Computed values

orthorhombic Ba1 O6 Pd1 Pt2 (Cmmm, orthorhombic), at the lattice parameters of SrPdPt2O6
functional: hybrid DFT (HSE06)
remark: without LO-TO splitting
top zone-centre optical mode: 802 cm^-1

chalcopyrite CuGaSe2 (I-42d, tetragonal), under uniaxial strain of -0.8% in the [100] direction
functional: CHGNet 0.3.0+D3(BJ) (machine-learned potential)
strain energy E_s: 0.063 meV per atom
stress along the uniaxial loading direction (positive for tension): -0.116 GPa

hexagonal Ga1 Pt1 Sr1 (P-6m2, hexagonal)
functional: r2SCAN+SOC
electronic density of states near the Fermi level (within about 0.2 eV): 0.541 states/eV per atom
Fermi velocity averaged over the Fermi surface: 5.844 10⁵ m/s

monoclinic Bi2 In3 (C2/m, monoclinic)
functional: DFT (PBEsol)
electronic density of states near the Fermi level (within about 0.4 eV): 0.418 states/eV per atom

tetragonal Hg2 S4 Si1 (I-4, tetragonal)
functional: r2SCANh
computed band gap: 2.14 eV

Sr2Rh3Zn (R-3m)
functional: hybrid DFT (HSE06)
atomic volume: 19.1 A^3/atom

BiSCl (P3m1)
functional: rev-vdW-DF2
enthalpy of formation: -0.77 eV per atom
measured: BiSCl (Pnma): formation enthalpy -208 kJ/mol (give or take 0.023, at 298 K, from decomposition pressures)

monoclinic Cd4 Mg2 S1 Se4 Te1 (C2/m, monoclinic), (001)-plane biaxial strain: -1.5%
functional: DFT (r2SCAN)
strain energy E_s: 3.964 meV per atom
average of the two in-plane principal stresses (tension taken as positive): -1.916 GPa

Y2Ga2AlN5 (R-3m), on the lattice of Y2Sc2AlN5
functional: MGGAC
computed direct gap E_g,dir: 2.192 eV

rhombohedral Bi1 In1 Te2 (R-3m, rhombohedral)
functional: GAM
elastic stiffness coefficient c44: 15.94 GPa
polycrystalline Poisson's ratio ν (Hill average): 0.232
speed of sound (longitudinal, polycrystalline): 2.586 km/s
speed of sound (shear waves, polycrystal): 1.527 km/s
Θ_D (elastic): 148.5 K

VTa2N3 (R32)
functional: HSE12
computed band gap: 0.00 eV

orthorhombic Mg1 O4 W1 (Cmcm, orthorhombic)
functional: DFT (PBEsol)
remark: doubtful
average electron effective mass: 4.44 mₑ

tetragonal Al2 Nb3 Ti1 W2 (I4mm, tetragonal)
functional: SCAN
electronic density of states near the Fermi level (within about 0.4 eV): 0.596 states/eV per atom

monoclinic ordered Ba1.5Sr0.5GeS4 (Pm, monoclinic)
functional: DFT (r2SCAN)
average distance from the S site to its first coordination shell: 2.211 Å

tetragonal Cd1 Cu1 La2 (P4/mmm, tetragonal)
functional: DFT (r2SCAN)
min. optical phonon freq. at Γ (imag. as negative): 70.64 cm^-1

rock-salt SrO, under +1.2% shear between [001] and [110]
functional: DFT (r2SCAN)
mean NN distance: 2.585 Å
shortest bond length from Sr to its first coordination sphere: 2.585 Å
maximum first-shell bond length around strontium: 2.585 Å